Within GGA-PBE, NbRuCa2O6 (P4/mmm) is found to have a crystallographic density D_x of 4.898 g/cm³, a mean nearest-neighbour distance of 2.106 Å, a lattice constant a of 3.984 Å, a unit-cell parameter c of 7.907 Å and a Ca-site bond length averaged over the 12 nearest neighbours of 2.819 Å.
tetragonal SnSrO3 (I4/mcm) (under 2.5 GPa) was studied in r²SCAN, where its crystallographic density D_x equals 6.438 g/cm³, its mean nearest-neighbour distance equals 2.154 Å and its minimum nearest-neighbour distance for Sn equals 2.043 Å. Experiment gives SnSrO3 (orthorhombic, Pnma) at ambient pressure a density of 6.56 g/cm³ (powder, X-ray density).
Cs2PbGeCl6 (Fm-3m) was studied in HSE06, where its calculated direct band gap equals 1.901 eV.
BaAg2Al (R-3m) was studied in GGA-PBE, where its electronic density of states near the Fermi level (within about 0.2 eV) equals 0.552 states/eV per atom and its average Fermi velocity equals 5.707 10⁵ m/s.
tetragonal TiPbO3 (P4mm) ((001) plane strained biaxially by -1.6%) was studied in GGA-PBEsol, where its energy relative to the unstrained structure equals 1.559 meV per atom and its average in-plane normal stress (+ tensile, − compressive) equals -1.427 GPa.
Within GGA-PBEsol, SnRb2Cl6 (Fm-3m) (under 1 GPa) is found to have a calculated direct band gap of 2.312 eV. As measured, SnRb2Cl6 (Fm-3m) at ambient pressure has an optical gap of 4.42 eV (powder, diffuse reflectance).
SiGe2C (P3m1) was studied in rev-vdW-DF2, where its crystallographic density D_x equals 4.652 g/cm³, its mean nearest-neighbour distance equals 2.100 Å, its lattice constant a equals 3.123 Å, its unit-cell parameter c equals 7.836 Å and its average Si-site bond length (first coordination sphere) equals 2.511 Å.
AlGa2InSe6 (R3) ((0001) plane strained biaxially by +0.8%) was studied in PET-MAD-S 1.6 (machine-learned potential), where its energy relative to the unstrained structure equals 1.309 meV per atom and its average in-plane normal stress (+ tensile, − compressive) equals 1.153 GPa.